Simulation summary

Within r2SCAN+rVV10, NaSbSe2 in Pc, No. 7 is found to have a formation enthalpy of -0.73 eV per atom.
Within r2SCAN, ScIr2Zn in Fm-3m, No. 225 is found to have a formation enthalpy of -0.66 eV per atom.
Within r2SCAN, Ti3B4H in R-3m, No. 166 is found to have a formation enthalpy of -0.93 eV per atom.
Ni2VS4 in I-42m, No. 121 was studied in PBEsol, where its formation enthalpy equals -0.60 eV per atom.
K2LiAlH6 in Fm-3m was studied in r2SCAN+rVV10, where its formation enthalpy equals -0.38 eV per atom.
NaZrTcH6 in P4/nmm was studied in r2SCAN, where its formation enthalpy equals -0.42 eV per atom.
vulcanite (cupric telluride) was studied in PBEsol, where its formation enthalpy equals -0.05 eV per atom. Experimentally, it has a formation enthalpy of -23.5 kJ/mol (give or take 0.016, at 298 K, from the electromotive force of cells).
gallia in Cc, No. 9 was studied in PBEsol, where its formation enthalpy equals -1.91 eV per atom. Experimentally, Ga2O3 (C2/m) has a formation enthalpy of -1079 kJ/mol.
Within HSE06, Cd2ScSbO6 in R-3, No. 148 is found to have a formation enthalpy of -1.90 eV per atom.
Within r2SCAN, RbNbMoO6 in C2 (no spin) is found to have a formation enthalpy of -2.50 eV per atom.
Within r2SCAN+rVV10, AuAlI4Br2 in I4/mcm is found to have a formation enthalpy of -0.25 eV per atom.
SrCaNF in R3m, No. 160 was studied in r2SCAN, where its formation enthalpy equals -2.15 eV per atom.
VReO6 in R3, No. 146 was studied in r2SCAN, where its formation enthalpy equals -1.98 eV per atom.
LiMg2Pd in Fm-3m, No. 225 was studied in r2SCAN, where its formation enthalpy equals -0.45 eV per atom.
Within r2SCAN, GaBr2O4(ClO2) in P21, No. 4 is found to have a formation enthalpy of -0.22 eV per atom.
Within r2SCAN, BaCu2As4 in I4/mmm (no spin) is found to have a formation enthalpy of -0.40 eV per atom.
Within r2SCAN, Sr6GaGe in Pmm2, No. 25 is found to have a formation enthalpy of -0.22 eV per atom.
PrSbTe in P4/nmm, No. 129 was studied in r2SCAN+rVV10, where its formation enthalpy equals -1.41 eV per atom.
Within r2SCAN, LiPt2Ga4 in R-3m, No. 166 is found to have a formation enthalpy of -0.66 eV per atom.
Sc4Sn2Ge in I-42d, No. 122 was studied in r2SCAN, where its formation enthalpy equals -0.77 eV per atom.
SrZnBr4 in I-42m was studied in r2SCAN+rVV10, where its formation enthalpy equals -1.69 eV per atom.
Within r2SCAN, Li3Pd2H5 in Immm is found to have a formation enthalpy of -0.39 eV per atom.
KVTeO6 in C2 was studied in r2SCAN, where its formation enthalpy equals -1.85 eV per atom.
Within r2SCAN+U, HgCoO2 in P2/m, No. 10 is found to have a formation enthalpy of -0.84 eV per atom.
calcium silicon nitride in I-42d, No. 122 was studied in r2SCAN+rVV10, where its formation enthalpy equals -1.50 eV per atom.
Within r2SCAN, TiFeSi in P-62m, No. 189 is found to have a formation enthalpy of -0.65 eV per atom.
GaTeI in Pnnm, No. 58 was studied in optB86b-vdW, where its formation enthalpy equals -0.39 eV per atom.
vacancy-ordered double perovskite caesium zirconium chloride was studied in HSE06+D3, where its formation enthalpy equals -2.30 eV per atom. As measured, it has a formation enthalpy of -1992 kJ/mol, or -2.294 eV/atom (298 K).
YNbB4 in Pbam, No. 55 was studied in r2SCAN, where its formation enthalpy equals -0.68 eV per atom.
Hf2Ni in I4/mcm, No. 140 was studied in r2SCAN, where its formation enthalpy equals -0.32 eV per atom.
TaMoS4 in Cm, No. 8 was studied in r2SCAN, where its formation enthalpy equals -1.08 eV per atom.
Within r2SCAN+rVV10, Ra2ScPaO6 in Fm-3m is found to have a formation enthalpy of -3.65 eV per atom.